Simulation summary

* Na₂LaCeTi₄O₁₂ [C2, no. 5]: r2SCAN+U hole effective mass along [010] 36 mₑ, hole effective mass at 4° from the a axis 38 mₑ, hole effective mass at 4° from the c* axis 49 mₑ
* Sc₃HfZn₈ [P3m1, no. 156]: r2SCAN meta-GGA Sc 3d orbital occupancy per atom 2.2, band center ε_3d − EF of occupied Sc states -1.48 eV, Hf 5d orbital occupancy per atom 3.7, band center ε_5d − EF of occupied Hf states -1.67 eV, Zn 3d orbital occupancy per atom 9.9, band center ε_3d − EF of occupied Zn states -7.43 eV
* CuAl [Cm, no. 8]: r2SCAN meta-GGA unscreened free-electron (Drude) plasma energy 5.35 eV, smallest eigenvalue of the unscreened plasma frequency tensor 4.89 eV, lowest plasmon energy 16.48 eV, plasmonic quality factor −ε1/ε2 at 633 nm 0.27, solar absorptance of an opaque sample 31 %, visible light transmittance of a 10 nm film 10 %
* TlAg3HfS4 [P-43m]: r2SCAN+rVV10 theoretical minimum vertical band gap in the presence of SOC 2.70 eV
* Sc₈Ru₂In [Imm2, no. 44]: r2SCAN meta-GGA plasma frequency ωp 1.73 eV, Fermi velocity vF (rms) 1.91 ×10⁵ m/s, resistivity–mean free path product (ρλ) 33.6 ×10⁻¹⁶ Ω m², minimum plasma frequency 1.19 eV, Drude plasma energy (maximum over directions) 1.98 eV, product of resistivity and electron mean free path along the most favourable axis 26.7 ×10⁻¹⁶ Ω m²
* Ca₂Fe₂O₅ (dicalcium ferrite) [Ima2, no. 46]: r2SCAN+U Fe 3d orbital occupancy per atom 5.7, occupied Fe 3d band centre relative to the VBM -5.86 eV, O 2p orbital occupancy per atom 5.3, occupied O 2p band centre relative to the VBM -3.06 eV
* Cs₂Zn₂O₃ [C2/m, no. 12]: r2SCAN meta-GGA hole eff. mass (a direction) 1.4 mₑ, hole effective mass along [010] 1.9 mₑ, out-of-plane hole effective mass (⊥ ab) 32 mₑ
* Y₃Mg₄Cu₄ [Immm, no. 71]: r2SCAN meta-GGA real part of the relative permittivity at 633 nm -9.5, absorptive part ε2 of the complex permittivity for 633 nm light 16
* C₁₂H₈MnN₁₀ [P1̄, no. 2]: r2SCAN+rVV10 mean atomic volume 11 Å3/atom; vs expt.: volume 12.55 Å³/atom (293 K, diffraction)
* In9Ga2Bi [P4/mmm]: r2SCAN meta-GGA mean net atomic charge of In from Bader analysis 0.06 e, mean net atomic charge of Ga from Bader analysis -0.12 e, mean net atomic charge of Bi from Bader analysis -0.28 e
* ordered Ba₀.₅Ca₀.₅MgGa [P3̄m1, no. 164]: r2SCAN meta-GGA worst-axis ρ0λ 28.8 ×10⁻¹⁶ Ω m²
* SmZnSn [P6₃/mmc, no. 194]: r2SCAN meta-GGA shear modulus of elasticity 49.3 GPa, modulus of elasticity in tension 119 GPa, Poisson's ratio 0.21, density 7.72 g cm⁻³, modulus of hydrostatic compression 66.8 GPa, universal anisotropy index A^U 0.50